First-principles data

Calculations on HfZr2TiO8 (Pm) (+3.6% uniaxial strain along [100]) with DFT-PBEsol yield a unit-cell edge length a of 6.574 angstrom, a cell length b of 3.958 angstrom, a length of lattice vector c of 9.122 angstrom, a density ρ of 3.756 g/cc, an average nearest-neighbor distance ⟨dNN⟩ of 1.940 angstrom and a distance from zirconium to the closest atom in its first coordination shell of 1.949 angstrom.

Calculations on ZrPtSe4 (P2/m) (at 0.5 GPa) with r²SCAN+D3(BJ) yield a unit-cell edge length a of 6.000 angstrom, a cell length b of 3.754 angstrom, a length of lattice vector c of 6.139 angstrom, a density ρ of 7.239 g/cc, an average nearest-neighbor distance ⟨dNN⟩ of 2.572 angstrom and a distance from selenium to the closest atom in its first coordination shell of 2.539 angstrom.

Calculations on rhombohedral Al6GaAs7 (R3m) with DFT-PBE yield a unit-cell edge length a of 4.056 angstrom, a length of lattice vector c of 69.50 angstrom, a density ρ of 3.804 g/cc, an average nearest-neighbor distance ⟨dNN⟩ of 2.482 angstrom, a distance from arsenic to the closest atom in its first coordination shell of 2.480 angstrom and a maximum first-shell As–neighbour separation r_max of 2.490 angstrom.

Calculations on triclinic Bi3SbSTe5 (P1) with r²SCAN+D3(BJ) yield a unit-cell edge length a of 4.312 angstrom, a cell length b of 7.442 angstrom, a length of lattice vector c of 10.62 angstrom, a density ρ of 7.120 g/cc, an average nearest-neighbor distance ⟨dNN⟩ of 2.936 angstrom and a distance from sulfur to the closest atom in its first coordination shell of 2.545 angstrom.

With DFT-PBE, we obtain for Ni2GeSi (Pmm2) (+1% uniaxial strain along [100]) a unit-cell edge length a of 3.237 angstrom, a cell length b of 3.231 angstrom, a length of lattice vector c of 4.805 angstrom, a density ρ of 7.208 g/cc, an average nearest-neighbor distance ⟨dNN⟩ of 2.369 angstrom and a distance from silicon to the closest atom in its first coordination shell of 2.338 angstrom.

Calculations on KVSiO4 (P63) with PBE+U yield a unit-cell edge length a of 5.381 angstrom and a length of lattice vector c of 9.261 angstrom.

Calculations on hexagonal VMoS4 (P-6m2) (+3% biaxial strain in the (0001) plane) with rev-vdW-DF2 yield a unit-cell edge length a of 3.259 angstrom, a length of lattice vector c of 11.94 angstrom, a density ρ of 4.161 g/cc, an average nearest-neighbor distance ⟨dNN⟩ of 2.405 angstrom, a distance from vanadium to the closest atom in its first coordination shell of 2.380 angstrom and a maximum first-shell V–neighbour separation r_max of 2.380 angstrom.

With DFT-PBEsol, we obtain for cubic FeCo (Pm-3m) (-2% uniaxial strain along [111]) a unit-cell edge length a of 2.787 angstrom, a density ρ of 8.806 g/cc, an average nearest-neighbor distance ⟨dNN⟩ of 2.374 angstrom, a distance from cobalt to the closest atom in its first coordination shell of 2.374 angstrom, a maximum first-shell Co–neighbour separation r_max of 2.427 angstrom and a mean lateral strain ε_lat of 0.452 %. Measurements on unstrained FeCo (wairauite, Pm-3m) find a density of 8.23 g/cm³ (calculated from X-ray cell). Measurements on unstrained FeCo (B2, Pm-3m) find a = 2.85 Å (298 K).

Calculations on TaNbO5 (P21/m) (-2.4% uniaxial strain along [010]) with DFT-PBE yield a unit-cell edge length a of 3.903 angstrom, a cell length b of 7.577 angstrom, a length of lattice vector c of 6.788 angstrom, a density ρ of 6.040 g/cc, an average nearest-neighbor distance ⟨dNN⟩ of 1.910 angstrom and a distance from oxygen to the closest atom in its first coordination shell of 1.892 angstrom.

With DFT-PBE, we obtain for Ba2LaNbS6 (C2/m) a unit-cell edge length a of 12.43 angstrom, a cell length b of 7.223 angstrom, a length of lattice vector c of 7.418 angstrom, a density ρ of 4.229 g/cc, an average nearest-neighbor distance ⟨dNN⟩ of 2.644 angstrom and an angle between the a and c axes of the conventional cell of 124.5 °.

With DFT-PBE, we obtain for InBi (P4/nmm) (+0.5% biaxial strain in the (001) plane) a unit-cell edge length a of 4.995 angstrom, a length of lattice vector c of 4.980 angstrom, a density ρ of 8.654 g/cc, an average nearest-neighbor distance ⟨dNN⟩ of 3.172 angstrom, a distance from indium to the closest atom in its first coordination shell of 3.172 angstrom and a maximum first-shell In–neighbour separation r_max of 3.922 angstrom. In the lab, unstrained InBi (PH4I type (B10), P4/nmm) shows a = 5, c = 4.77 Å.

With rev-vdW-DF2, we obtain for Ge8SSe7 (Pm) (+2.4% biaxial strain in the (001) plane) a unit-cell edge length a of 4.498 angstrom, a cell length b of 7.914 angstrom, a length of lattice vector c of 10.87 angstrom, a density ρ of 5.002 g/cc, an average nearest-neighbor distance ⟨dNN⟩ of 2.554 angstrom and a distance from sulfur to the closest atom in its first coordination shell of 2.443 angstrom.

With DFT-r2SCAN, we obtain for W3Mo5N8 (P-6m2) (at 2 GPa) a unit-cell edge length a of 2.841 angstrom, a length of lattice vector c of 22.96 angstrom, a density ρ of 11.83 g/cc, an average nearest-neighbor distance ⟨dNN⟩ of 2.155 angstrom, a distance from tungsten to the closest atom in its first coordination shell of 2.137 angstrom and a maximum first-shell W–neighbour separation r_max of 2.255 angstrom.

With PBE+D3(BJ), we obtain for ZnSn3O4 (I4mm) a unit-cell edge length a of 5.438 angstrom, a length of lattice vector c of 9.244 angstrom, a density ρ of 5.899 g/cc and an average nearest-neighbor distance ⟨dNN⟩ of 2.098 angstrom.

With rev-vdW-DF2, we obtain for h-BN (P63/mmc) (-2.4% biaxial strain in the (0001) plane) a unit-cell edge length a of 2.450 angstrom, a length of lattice vector c of 6.519 angstrom, a density ρ of 2.433 g/cc, an average nearest-neighbor distance ⟨dNN⟩ of 1.414 angstrom, a distance from nitrogen to the closest atom in its first coordination shell of 1.414 angstrom and a maximum first-shell N–neighbour separation r_max of 1.414 angstrom. Experimentally, unstrained BN (graphite-like, P63/mmc) has a density of 2.25 g/cm³ (crystal specific gravity). Experimentally, unstrained BN (hexagonal, P63/mmc) has a = 2.502, c = 6.617 Å.

Calculations on tetragonal beryllium sulfate (I-4) with DFT-PBEsol yield a unit-cell edge length a of 4.534 angstrom, a length of lattice vector c of 6.923 angstrom, a density ρ of 2.452 g/cc, an average nearest-neighbor distance ⟨dNN⟩ of 1.501 angstrom, a distance from oxygen to the closest atom in its first coordination shell of 1.477 angstrom and a maximum first-shell O–neighbour separation r_max of 1.620 angstrom. Experimentally, it has a = 4.49, c = 6.9 Å (diffraction) and a density of 2.443 g/cm³ (tetragonal).

Calculations on tetragonal WHfO5 (I4mm) (at 8 GPa) with DFT-r2SCAN yield a unit-cell edge length a of 5.270 angstrom, a length of lattice vector c of 9.100 angstrom, a density ρ of 5.812 g/cc, an average nearest-neighbor distance ⟨dNN⟩ of 1.839 angstrom, a distance from oxygen to the closest atom in its first coordination shell of 1.785 angstrom and a maximum first-shell O–neighbour separation r_max of 1.976 angstrom.

With DFT-PBE, we obtain for trigonal MoTiN2 (P3m1) a unit-cell edge length a of 3.095 angstrom, a length of lattice vector c of 5.793 angstrom, a density ρ of 5.937 g/cc and an average nearest-neighbor distance ⟨dNN⟩ of 1.951 angstrom.

With DFT-PBE, we obtain for hexagonal ordered W0.5Mo0.5Ru3 (P-6m2) a unit-cell edge length a of 5.499 angstrom, a length of lattice vector c of 4.361 angstrom, a density ρ of 12.89 g/cc, an average nearest-neighbor distance ⟨dNN⟩ of 2.697 angstrom, a distance from molybdenum to the closest atom in its first coordination shell of 2.696 angstrom and a maximum first-shell Mo–neighbour separation r_max of 2.750 angstrom.

With DFT-PBE, we obtain for tetragonal Ba122 (-1% biaxial strain in the (001) plane) (remark: doubtful) a unit-cell edge length a of 3.923 angstrom, a length of lattice vector c of 12.75 angstrom, a density ρ of 6.748 g/cc, an average nearest-neighbor distance ⟨dNN⟩ of 2.532 angstrom, a distance from iron to the closest atom in its first coordination shell of 2.316 angstrom and a maximum first-shell Fe–neighbour separation r_max of 2.316 angstrom. Experiment gives unstrained BaFe2As2 (I4/mmm) a = 3.963, c = 13.022 Å (powder XRD).

With DFT-PBE, we obtain for hexagonal SnY2MgS6 (P-6m2) a unit-cell edge length a of 4.407 angstrom, a length of lattice vector c of 14.64 angstrom, a density ρ of 3.461 g/cc and an average nearest-neighbor distance ⟨dNN⟩ of 2.542 angstrom.

With DFT-PBE, we obtain for Ba3Al3SiGe2 (R32) a unit-cell edge length a of 7.568 angstrom, a length of lattice vector c of 15.54 angstrom, a density ρ of 4.307 g/cc, an average nearest-neighbor distance ⟨dNN⟩ of 2.873 angstrom, a distance from silicon to the closest atom in its first coordination shell of 2.491 angstrom and a maximum first-shell Si–neighbour separation r_max of 2.491 angstrom.

With DFT-PBEsol, we obtain for monoclinic Ti6WTaC8 (P2/m) (-0.75% uniaxial strain along [010]) a unit-cell edge length a of 5.301 angstrom, a cell length b of 3.031 angstrom, a length of lattice vector c of 10.15 angstrom, a density ρ of 7.734 g/cc, an average nearest-neighbor distance ⟨dNN⟩ of 2.148 angstrom and a distance from carbon to the closest atom in its first coordination shell of 2.136 angstrom.

With DFT (LDA), we obtain for hexagonal AlB2N3 (P63mc) a unit-cell edge length a of 2.724 angstrom, a length of lattice vector c of 13.54 angstrom, a density ρ of 3.457 g/cc, an average nearest-neighbor distance ⟨dNN⟩ of 1.588 angstrom, a distance from boron to the closest atom in its first coordination shell of 1.511 angstrom and a maximum first-shell B–neighbour separation r_max of 1.660 angstrom.